MS2 predicts that L12 Fe3Ge has a N(E) within ~0.2 eV of EF of 0.531 states/eV per atom, a mean Fermi speed of 2.967 10⁵ m/s, a spin polarization around the Fermi energy of -38.12 % and a max. atomic spin moment ms of 2.159 Bohr magnetons. In the lab, it shows an ordered moment of 2.2 μB (for Fe, by magnetisation measurements).

HSE06@PBE gives Zn3O2S [Imm2] a theoretical band gap Eg of 1.59 eV.

SCAN gives Os [P63/mmc] a N(E) within ~0.2 eV of EF of 0.521 states/eV per atom and a mean Fermi speed of 8.697 10⁵ m/s.

DFT-PBEsol predicts that fluorite-type CrO2 [Fm-3m] has a net magnetic moment μ of 0.67 Bohr magnetons per atom. As measured, CrO2 (rutile, P42/mnm) has a saturation moment per atom of 0.667 μB.

GW (G₀W₀@PBE) predicts that NaCsS [P4/nmm] has a theoretical band gap Eg of 3.79 eV.

DFT-PBE gives Cd5S2SeTe2 [I-4m2] (ε_[001] = +2.4%, uniaxial) an average strain perpendicular to the loading direction of -0.933 %.

PET-OMAD-S (machine-learned potential) predicts that Hg5SeTe4 [I4/mmm] has a C44 of 8.97 GPa, a Poisson's ratio from the Hill-averaged bulk and shear moduli of 0.358, a longitudinal sound velocity vl (polycrystalline) of 2.728 km/s, a polycrystalline shear wave velocity of 1.282 km/s and an elastic-constant Debye temperature TD of 144.4 K.

r2SCAN+rVV10 gives W4SSe7 [P3m1] a theoretical band gap Eg of 0.84 eV.

SevenNet-0 (machine-learned potential) gives CdNaSb [Pnma] a volume of 28.1 A^3/atom.

DFT-PBEsol gives GaIn3PSb2As [Pmm2] (ε_[001] = -2%, uniaxial) a volume of 28.9 A^3/atom.

r2SCAN+SOC predicts that HgZn3STe3 [Pmm2] (remark: doubtful: it includes the strain energy of another functional's geometry) has a formation energy of -0.51 eV/atom.

MACE-MPA-0 (machine-learned potential) gives Ta2LiKO6 [R3] (remark: without LO-TO splitting) a maximum zone-center phonon frequency (no LO-TO splitting) of 908 1/cm.